DFT results

PtGa [P213], on the lattice of PtAl
functional: LDA
DOS near E<sub>F</sub> (about ±0.2 eV): 0.196 states/eV per atom

NiSi [Pnma, No. 62], on the lattice of PtSi
functional: LDA
DOS near E<sub>F</sub> (about ±0.2 eV): 0.328 states/eV per atom

AlB2-type ZrB<sub>2</sub>
functional: GGA-PBEsol
DOS near E<sub>F</sub> (about ±0.2 eV): 0.098 states/eV per atom
G<sub>VRH</sub>: 244.0 GPa
Young's modulus (Voigt–Reuss–Hill average): 552.7 GPa
second-order elastic constant C<sub>11</sub>: 589.6 GPa
second-order elastic constant C<sub>12</sub>: 54.87 GPa
second-order elastic constant C<sub>13</sub>: 129.1 GPa
experimental value: shear modulus 220 GPa (ceramic), Young's modulus 503 GPa (297 K), C11 568 GPa (hexagonal), C12 56.9 GPa (single crystal, 300 K), C13 121 GPa (hexagonal)

4H-Ag [P6<sub>3</sub>/mmc, No. 194], at 2.5 GPa
functional: LDA
DOS near E<sub>F</sub> (about ±0.2 eV): 0.265 states/eV per atom
mean magnitude of the group velocity on the Fermi surface: 13.78 10⁵ m/s

hexagonal VB<sub>2</sub>
functional: GGA-PBE
DOS near E<sub>F</sub> (about ±0.2 eV): 0.394 states/eV per atom
mean magnitude of the group velocity on the Fermi surface: 4.992 10⁵ m/s
direction-averaged Drude plasma frequency: 6.100 eV
ω<sub>p</sub> (basal plane): 5.834 eV
intraband plasma energy for polarisation parallel to the c axis: 6.598 eV
product of resistivity and electron mean free path, averaged over directions: 7.173 10⁻¹⁶ Ω m²

LaMg2Ge2 [P-3m1]
functional: GGA-PBEsol
DOS near E<sub>F</sub> (about ±0.2 eV): 0.544 states/eV per atom
G<sub>VRH</sub>: 27.04 GPa
Young's modulus (Voigt–Reuss–Hill average): 70.07 GPa
second-order elastic constant C<sub>11</sub>: 94.82 GPa
second-order elastic constant C<sub>12</sub>: 39.22 GPa
second-order elastic constant C<sub>13</sub>: 42.13 GPa

D03 Cu<sub>3</sub>Al, +2.4% biaxial strain in the (001) plane
functional: GGA-PBEsol
DOS near E<sub>F</sub> (about ±0.2 eV): 0.266 states/eV per atom
mean magnitude of the group velocity on the Fermi surface: 11.74 10⁵ m/s
direction-averaged Drude plasma frequency: 9.107 eV
ω<sub>p</sub> (basal plane): 9.142 eV
intraband plasma energy for polarisation parallel to the c axis: 9.038 eV
product of resistivity and electron mean free path, averaged over directions: 7.111 10⁻¹⁶ Ω m²

beta1-Ni<sub>3</sub>Si
functional: LDA
remark: doubtful
DOS near E<sub>F</sub> (about ±0.2 eV): 0.439 states/eV per atom

RbO<sub>2</sub> [I4/mmm, No. 139]
functional: GGA-PBEsol
DOS near E<sub>F</sub> (about ±0.2 eV): 1.840 states/eV per atom
mean magnitude of the group velocity on the Fermi surface: 1.084 10⁵ m/s
G<sub>VRH</sub>: 7.50 GPa
Young's modulus (Voigt–Reuss–Hill average): 20.51 GPa
second-order elastic constant C<sub>11</sub>: 37.83 GPa
second-order elastic constant C<sub>12</sub>: 28.64 GPa

TaNbN2 [P4/mmm], on the lattice of TaNbC2
functional: GGA-PBE
DOS near E<sub>F</sub> (about ±0.2 eV): 0.505 states/eV per atom

gamma-TiCu [P4/nmm], -3.6% biaxial strain in the (110) plane
functional: GGA-PBE
DOS near E<sub>F</sub> (about ±0.2 eV): 0.580 states/eV per atom
mean magnitude of the group velocity on the Fermi surface: 3.931 10⁵ m/s
E<sub>strained</sub> − E<sub>unstrained</sub>: 36.34 meV/atom
avg. in-plane stress (+ = tension): -11.53 GPa

Nb2CP [P63/mmc]
functional: PBE+SOC
DOS near E<sub>F</sub> (about ±0.2 eV): 0.325 states/eV per atom

rhombohedral Sb, +2% biaxial strain in the (0001) plane, other dimensions held
functional: r²SCAN
remark: doubtful
DOS near E<sub>F</sub> (about ±0.2 eV): 0.064 states/eV per atom

TaWGe<sub>4</sub> [P4/mmm, No. 123], on the lattice of TaWSi4
functional: r²SCAN
DOS near E<sub>F</sub> (about ±0.2 eV): 0.215 states/eV per atom
direction-averaged Drude plasma frequency: 4.250 eV
ω<sub>p</sub> (basal plane): 4.870 eV
intraband plasma energy for polarisation parallel to the c axis: 2.602 eV
product of resistivity and electron mean free path, averaged over directions: 19.90 10⁻¹⁶ Ω m²
in-plane ρλ product: 15.31 10⁻¹⁶ Ω m²

TiWAl<sub>6</sub> [P4/mmm, No. 123]
functional: GGA-PBE
DOS near E<sub>F</sub> (about ±0.2 eV): 0.331 states/eV per atom

YC<sub>2</sub> [P6/mmm, No. 191], on the lattice of YB2
functional: GGA-PBEsol
DOS near E<sub>F</sub> (about ±0.2 eV): 0.456 states/eV per atom
direction-averaged Drude plasma frequency: 7.310 eV
ω<sub>p</sub> (basal plane): 8.119 eV
intraband plasma energy for polarisation parallel to the c axis: 5.336 eV
product of resistivity and electron mean free path, averaged over directions: 7.054 10⁻¹⁶ Ω m²
in-plane ρλ product: 5.812 10⁻¹⁶ Ω m²

CaZn<sub>2</sub>Sb<sub>2</sub> [P-3m1, No. 164], -1.5% biaxial strain in the (0001) plane
functional: GGA-PBE
DOS near E<sub>F</sub> (about ±0.2 eV): 0.027 states/eV per atom

TiNbMoAl<sub>5</sub> [P4/mmm, No. 123]
functional: r²SCAN
DOS near E<sub>F</sub> (about ±0.2 eV): 0.499 states/eV per atom

AuIn<sub>2</sub>Sn [P-6m2, No. 187]
functional: GGA-PBE
DOS near E<sub>F</sub> (about ±0.2 eV): 0.448 states/eV per atom

δ-TiN, +3.6% uniaxial strain along [001], other dimensions held
functional: GGA-PBE
DOS near E<sub>F</sub> (about ±0.2 eV): 0.450 states/eV per atom
mean magnitude of the group velocity on the Fermi surface: 6.665 10⁵ m/s
direction-averaged Drude plasma frequency: 7.442 eV
ω<sub>p</sub> (basal plane): 7.543 eV
intraband plasma energy for polarisation parallel to the c axis: 7.234 eV
product of resistivity and electron mean free path, averaged over directions: 6.142 10⁻¹⁶ Ω m²
experimental value: unstrained TiN (Fm-3m): plasma energy 7 eV

LiAg [P-6m2, No. 187]
functional: GGA-PBEsol
DOS near E<sub>F</sub> (about ±0.2 eV): 0.326 states/eV per atom
mean magnitude of the group velocity on the Fermi surface: 9.803 10⁵ m/s
direction-averaged Drude plasma frequency: 7.542 eV
ω<sub>p</sub> (basal plane): 7.895 eV
intraband plasma energy for polarisation parallel to the c axis: 6.782 eV
product of resistivity and electron mean free path, averaged over directions: 9.184 10⁻¹⁶ Ω m²

WNbC [R3m, No. 160], on the lattice of WMoC
functional: r²SCAN
DOS near E<sub>F</sub> (about ±0.2 eV): 0.544 states/eV per atom
mean magnitude of the group velocity on the Fermi surface: 5.570 10⁵ m/s

LaAl<sub>2</sub>Ge<sub>2</sub> [P-3m1, No. 164]
functional: GGA-PBEsol
DOS near E<sub>F</sub> (about ±0.2 eV): 0.371 states/eV per atom
direction-averaged Drude plasma frequency: 4.370 eV
ω<sub>p</sub> (basal plane): 5.150 eV
product of resistivity and electron mean free path, averaged over directions: 17.94 10⁻¹⁶ Ω m²
in-plane ρλ product: 13.27 10⁻¹⁶ Ω m²

B2 RhAl [Pm-3m, No. 221]
functional: rev-vdW-DF2
DOS near E<sub>F</sub> (about ±0.2 eV): 0.283 states/eV per atom
mean magnitude of the group velocity on the Fermi surface: 5.559 10⁵ m/s
direction-averaged Drude plasma frequency: 4.901 eV
product of resistivity and electron mean free path, averaged over directions: 16.95 10⁻¹⁶ Ω m²

NaCl-type YS
functional: GGA-PBE
DOS near E<sub>F</sub> (about ±0.2 eV): 0.442 states/eV per atom
mean magnitude of the group velocity on the Fermi surface: 8.992 10⁵ m/s
G<sub>VRH</sub>: 44.55 GPa
Young's modulus (Voigt–Reuss–Hill average): 115.9 GPa
second-order elastic constant C<sub>11</sub>: 238.0 GPa
second-order elastic constant C<sub>12</sub>: 26.13 GPa
experimental value: shear modulus 48.88 GPa (single crystal, isotropic average of ultrasonic single-crystal elastic constants), Young's modulus 125.5 GPa (single crystal, isotropic average of ultrasonic single-crystal elastic constants), C11 250 GPa, C12 20 GPa

BaCd [Pm-3m, No. 221]
functional: r²SCAN
DOS near E<sub>F</sub> (about ±0.2 eV): 0.734 states/eV per atom
mean magnitude of the group velocity on the Fermi surface: 6.215 10⁵ m/s
direction-averaged Drude plasma frequency: 4.570 eV
product of resistivity and electron mean free path, averaged over directions: 15.98 10⁻¹⁶ Ω m²

VWGe<sub>4</sub> [P4/mmm, No. 123]
functional: r²SCAN
DOS near E<sub>F</sub> (about ±0.2 eV): 0.354 states/eV per atom
direction-averaged Drude plasma frequency: 3.569 eV
ω<sub>p</sub> (basal plane): 4.057 eV
intraband plasma energy for polarisation parallel to the c axis: 2.301 eV
product of resistivity and electron mean free path, averaged over directions: 18.38 10⁻¹⁶ Ω m²
in-plane ρλ product: 14.39 10⁻¹⁶ Ω m²

TiNb<sub>2</sub>CN<sub>2</sub> [P-6m2, No. 187]
functional: GGA-PBE
DOS near E<sub>F</sub> (about ±0.2 eV): 0.703 states/eV per atom

L12 HfAl3 [Pm-3m]
functional: GGA-PBEsol
DOS near E<sub>F</sub> (about ±0.2 eV): 0.429 states/eV per atom
mean magnitude of the group velocity on the Fermi surface: 8.191 10⁵ m/s
direction-averaged Drude plasma frequency: 7.292 eV
product of resistivity and electron mean free path, averaged over directions: 8.625 10⁻¹⁶ Ω m²

L12 Pt<sub>3</sub>Pb [Pm-3m, No. 221]
functional: PBEsol+SOC
DOS near E<sub>F</sub> (about ±0.2 eV): 0.326 states/eV per atom
mean magnitude of the group velocity on the Fermi surface: 2.462 10⁵ m/s

half-Heusler MgNiSb
functional: LAK
DOS near E<sub>F</sub> (about ±0.2 eV): 0.481 states/eV per atom
mean magnitude of the group velocity on the Fermi surface: 6.749 10⁵ m/s

VFe<sub>2</sub>In [Fm-3m, No. 225], on the lattice of VFe2Al
functional: GGA-PBEsol
remark: doubtful: the average over energy may be far from the value at the Fermi level itself, and can even change the other way
DOS near E<sub>F</sub> (about ±0.2 eV): 0.327 states/eV per atom